Compound	Symmetry	Case	measured	Method	Result
ScFe5Al7	Imm2	-	-	DFT (r2SCAN)	nearest neighbours (Fe–Al) 2.47 Å; nearest neighbours (Fe–Fe) 2.47 Å; nearest neighbours (Sc–Al) 2.84 Å
BaPdGa	Pbcm	-	-	DFT (r2SCAN)	mean Bader basin volume (Ba) 28.4 Å³; mean Bader basin volume (Pd) 24.8 Å³; mean Bader basin volume (Ga) 21.1 Å³
Ca3IrIn	Fmmm	-	-	DFT (r2SCAN)	field gradient Vzz (In) -1.61 ×10²¹ V/m²; field gradient's asymmetry (In) 0.32; quadrupole coupling size (In) 30.0 MHz; highest NQR line (In) 4.96 MHz
Ag2SnSbS4	Pmn21	recoil-free γ-ray resonance absorption by tin-119	-	r²SCAN+rVV10	isomer shift against CaSnO3 or SnO2 (Sn) 3.19 mm/s; quadrupole splitting (Sn) 0.60 mm/s; field gradient Vzz (Sn) -7.24 ×10²¹ V/m²; field gradient's asymmetry (Sn) 0.21
Fe7(P6TeO24)(PO4)6	P1	-	-	r²SCAN+U	energy above hull 141 meV/atom; density 3.24 g/cm³; formation energy with spin-orbit coupling -1.892 eV/atom
vanadium monotelluride	P4/nmm	-	-	r²SCAN+rVV10	distance to the next valence band of its spin 0.87 eV
hexagonal Cs2NaFeF6	R-3m	-	-	r²SCAN+U	net moment 0.00 μB/atom
K3PaSe8	I-42m	-	-	r²SCAN+rVV10	volume 31.0 Å³/atom
Cu3Hf3S8	R-3m	-	-	DFT (r2SCAN)	states at Fermi level with spin-orbit coupling 0.26 per eV per atom; cohesive energy with spin-orbit coupling 5.03 eV/atom
quaternary Heusler MnFeNiGa	F-43m	-	saturation moment per atom = 0.8625 μB (5 K, SQUID magnetometry)	DFT (r2SCAN)	net moment 0.99 μB/atom
Rb3LiTl4Br8	C2/m	-	-	r²SCAN+rVV10	mean Bader basin volume (Rb) 28.0 Å³; mean Bader basin volume (Li) 5.1 Å³; mean Bader basin volume (Tl) 34.0 Å³; mean Bader basin volume (Br) 43.5 Å³
NaNiRhCl6	P-31c	-	-	r²SCAN+U shifted to the HSE06 gap	refractive index at 589 nm (across c) 2.04; refractive index at 589 nm (along c) 1.95
LaMnSb3	Pbcm	-	-	r²SCAN+rVV10	electrons per atom (filled shells, La 5d) 2.2; band centre from the Fermi level (filled shells, La 5d) -2.82 eV; electrons per atom (filled shells, La 4f) 0.2; band centre from the Fermi level (filled shells, La 4f) -1.63 eV; electrons per atom (filled shells, Mn 3d) 5.6; band centre from the Fermi level (filled shells, Mn 3d) -3.21 eV
Au4SiBi	Cmcm	-	-	DFT (r2SCAN)	colour CIELAB (L*) 84; colour CIELAB (a*) 0.00; colour CIELAB (b*) 3; colour CIELAB (C*) 3
Ti2CrIn	P4/mmm	-	-	DFT (r2SCAN)	colour CIELAB (L*) 79; colour CIELAB (a*) -2; colour CIELAB (b*) 0.00; colour CIELAB (C*) 2
Y3Ge5	P-62c	-	-	DFT (r2SCAN)	electrons per atom (filled shells, Y 4d) 2.2; band centre from the Fermi level (filled shells, Y 4d) -2.44 eV; electrons per atom (filled shells, Ge 4s) 1.4; band centre from the Fermi level (filled shells, Ge 4s) -8.69 eV; electrons per atom (filled shells, Ge 4p) 2.8; band centre from the Fermi level (filled shells, Ge 4p) -3.14 eV